DFT results

r²SCAN+rVV10 gives La2PCl2 (#164) a crystallographic density Dx of 4.41 g cm⁻³, an energy above the convex hull of competing phases of 0 meV atom⁻¹, a cohesive energy (E_coh) of 5.27 eV per atom and a density of states at the Fermi energy of 0.33 per eV per atom.
r²SCAN+U predicts that RbFe2OF5 (#109) has a volume per atom of 15.2 Å³/atom.
DFT-HSE06 predicts that CuMn2InTe4 (#121) has a calculated lowest direct bandgap of 1.87 eV.
DFT-r2SCAN predicts that CaSn(BO3)2 (#176) has a total magnetic moment per atom of 0.00 μB/atom.
r²SCAN+rVV10 predicts that CsRbCl2 (#123) has a calculated electronic band gap of 5.90 eV.
DFT-r2SCAN predicts that Cu2VO4 (#141) (no spin) has a crystallographic density Dx of 5.10 g cm⁻³, a cohesive energy (E_coh) of 4.98 eV per atom and a density of states at the Fermi energy of 0.604 per eV per atom.
DFT-r2SCAN predicts that bcc iron has a volume per atom of 11.8 Å³/atom. Experimentally, it has a volume of 11.73 Å³/atom (diffraction).
optB86b-vdW gives NaSnP (#186) a volume per atom of 25.4 Å³/atom.
r²SCAN+U gives LuMgV2O6 (P1) an energy above the convex hull of competing phases of 76 meV atom⁻¹.
DFT-r2SCAN predicts that Ti2RuCu (#225) has a crystallographic density Dx of 7.52 g cm⁻³, an energy above the convex hull of competing phases of 89 meV atom⁻¹, a cohesive energy (E_coh) of 5.29 eV per atom and a density of states at the Fermi energy of 0.70 per eV per atom.
a study of an altermagnet's splitting in HSE06 (with r²SCAN+U+rVV10's k-mesh correction) predicts that vanadium(III) bromide (#70) has a mean AM spin splitting at the HSE06 level of 0.040 eV.
DFT-PBE predicts that MgZrNi2Sb2 (#115) has a total magnetic moment per atom of 0.00 μB/atom.
r²SCAN+U gives AlCrO3 (#148) a crystallographic density Dx of 4.63 g cm⁻³.
DFT-PBE predicts that TiCoP (Pnma) has a shear modulus G of 131.5 GPa and a Young's modulus of 327 GPa.
G0W0@r²SCAN gives cadmium germanium nitride (#122) (start: r²SCAN) a min. Eg^dir (G0W0, r2SCAN start) of 2.09 eV and an energy difference between the lowest direct and fundamental quasiparticle gaps (G₀W₀, r²SCAN starting point) of 0.00 eV.
r²SCAN+rVV10 predicts that Rb2LiIrBr6 (#225) has a crystallographic density Dx of 5.01 g cm⁻³ and a cohesive energy (E_coh) of 3.25 eV per atom.
r²SCAN, harmonic predicts that potassium azide (#12) has a minimum optical phonon frequency at q = 0 (r2SCAN, imaginary given as negative) of 118 cm⁻¹, a highest zone-centre mode frequency from r²SCAN, neglecting LO–TO splitting of 2148 cm⁻¹, a r2SCAN frequency of the softest cell-doubling mode (imaginary shown as negative) of 38 cm⁻¹, a r2SCAN most negative phonon frequency (0 if no imaginary modes) of 0 cm⁻¹, a max. phonon freq. (r2SCAN) of 2231 cm⁻¹ and a centre of gravity of the r²SCAN vibrational density of states of 487 cm⁻¹. As measured, KN3 (I4/mcm) has a highest zone-centre phonon of 2030 cm⁻¹ (powder, IR spectroscopy).
PBE linear response, mean field gives Co2H (#58) (transition: Curie) a TC^MFA (linear response) of 1836 K.
r²SCAN+U predicts that MnTiF8 (Imm2) (element: Li) has a mean potential for lithium intercalation of 5.30 V and a specific capacity Q at full Li insertion of 102 mAh/g.
DFT-r2SCAN predicts that RbBaCuC4 (#107) has an enthalpy of formation of 0.16 eV per atom.
DFT-r2SCAN gives LaCu2In (Fm-3m) a crystallographic density Dx of 7.86 g cm⁻³, an energy above the convex hull of competing phases of 66 meV atom⁻¹, a cohesive energy (E_coh) of 3.82 eV per atom and a density of states at the Fermi energy of 0.35 per eV per atom.
DFT-PBE gives TiB12 (#225) a crystallographic density Dx of 2.97 g cm⁻³, an energy above the convex hull of competing phases of 149 meV atom⁻¹, a cohesive energy (E_coh) of 6.27 eV per atom and a density of states at the Fermi energy of 0.14 per eV per atom.
DFT-PBE gives InAlF4 (#5) a volume per atom of 23.3 Å³/atom.
r²SCAN+U+rVV10 gives Tl3Ni2MnCl9 (Cmmm) a total magnetic moment per atom of 0.00 μB/atom.
DFT-r2SCAN predicts that CaNH (Pnma) has a crystallographic density Dx of 2.68 g cm⁻³, an energy above the convex hull of competing phases of 32 meV atom⁻¹ and a cohesive energy (E_coh) of 3.96 eV per atom.
DFT-PBE predicts that Ca2NiN2 (#139) has a total magnetic moment per atom of 0.00 μB/atom.
DFT-r2SCAN predicts that UPdSn (P63mc) has a total magnetic moment per atom of 0.00 μB/atom.
r²SCANh predicts that LiLuO2 (#156) has an enthalpy of formation of -3.14 eV per atom.
DFT-r2SCAN predicts that LiIrB (Fddd) has a volume per atom of 12.2 Å³/atom. When it is measured, the volume is 12.21 Å³/atom (diffraction).
DFT-PBE predicts that La2IrSi2 (Pbam) has a total magnetic moment per atom of 0.00 μB/atom.
HSEsol gives RbAlTeS (#9) an enthalpy of formation of -1.18 eV per atom.
diffusion Monte Carlo on cohesion (with LDA's fixed nodes) gives Y3ScO6 (#148) an atomisation energy per atom calculated with diffusion QMC of 7.23 eV per atom.